DFT results

We ran HSE06 with spin-orbit coupling on LaSiO₃F (P6̄2c) and found that its computed energy gap is 7.34 eV.
We ran r²SCAN on the (011) surface of monazite-type LaAsO4 (P21/c) and found that its surface formation energy is 0.56 J m⁻².
When Na₁₂LiTl₆ (R3̄) is calculated with r²SCAN+rVV10, the G-modulus is 8 GPa and the modulus of elasticity is 21 GPa.
We ran r²SCAN on Sc₄ZnIn₃ (P4/mmm) and found that its maximum atomic magnetic moment μ_max is 0.38 μ_B, its saturation magnetisation μ_0M_s is 0.00 T, its absolute spin polarisation at the Fermi level is 0.00 % and its magnetic energy difference ΔE = E_other − EFM (lowest-energy other order) is -7 meV per magnetic atom.
We ran G0W0 with the Wannier-Mott model (from r²SCAN) on NaMgSb (P4/nmm) and found that its lowest zero-momentum exciton energy EX (G0W0/BSE) is 2.19 eV.
We ran r²SCAN on the (211) facet of ScIn (P4/mmm) and found that its WF is 3.73 eV.
When La3ZnO (Pm-3m) is calculated with r²SCAN+rVV10, the average volume per atom is 25.0 Å³/atom.
We ran r²SCAN on Lu₂Te₃ (Fddd) and found that its density ρ is 7.31 g/cm3, its energy above the lowest-energy combination of other phases is -149 meV/atom and its atomisation energy per atom is 4.65 eV per atom. Experiment gives Lu2Te3 (Fddd) a density of 7.8 g/cm³.
When orthorhombic MgSiN₂ (Pna2₁) is calculated with r²SCAN, from the elastic constants, the longitudinal sound velocity vl (polycrystalline average) is 10.36 km s⁻¹, the S-wave velocity VS of the polycrystalline aggregate is 6.01 km s⁻¹ and the elastic Debye temperature is 901 K. Experiment gives it a longitudinal speed of sound of 10.33 km/s (polycrystal), a transverse speed of sound of 5.99 km/s (polycrystal) and a Debye temperature of 900 K (polycrystal, from elastic constants).
When the (101̄) facet of Pr₂Ni (C2/m) is calculated with r²SCAN, the surface formation energy is 0.71 J m⁻².
When the (110) facet of Sc₃ZnC (Pm3̄m) is calculated with r²SCAN, the WF is 2.68 eV.
We ran r²SCAN on Sm₂Sn₂O₇ (Fd3̄m) (remark: 4f moments left out) and found that its magnetic moment per atom is 0.00 μB/atom.